DFT results

Calculations on thallium silver neptunium sulfide (TlAgNpS3) (Cmcm) with r²SCAN yield a DOS effective mass m_d* of the conduction band of 5.2 m_e, a N_c at 300 K of 3e+20 cm^-3, an energy of the next same-spin conduction band above the lowest conduction band of 0.00 eV, a hole effective mass of 2.3 m_e, a hole density-of-states effective mass of 3.9 m_e and an effective density of states in the valence band at 300 K of 1.9e+20 cm^-3.
With r2SCAN+rVV10, we obtain for plumboselite (Pb3O5Se) a cell volume per atom of 17.8 Å^3/atom. In experiments on Pb3O5Se (Cmc21), the volume is 17.99 Å³/atom (296 K, diffraction).
Calculations on strontium gallium nitride (SrGaN) (P4/nmm) with r²SCAN yield a rigidity modulus of 18.6 GPa, an E-modulus of 50.8 GPa, a Poisson's coefficient ν of 0.37, a ρ_calc of 5.08 g/cc, a K of 62.4 GPa and an elastic anisotropy index Aᵁ of 19.
Calculations on intermetallic Zr2Pd4Pt3 (C2/m) with r²SCAN yield a formation energy of -0.81 eV per atom.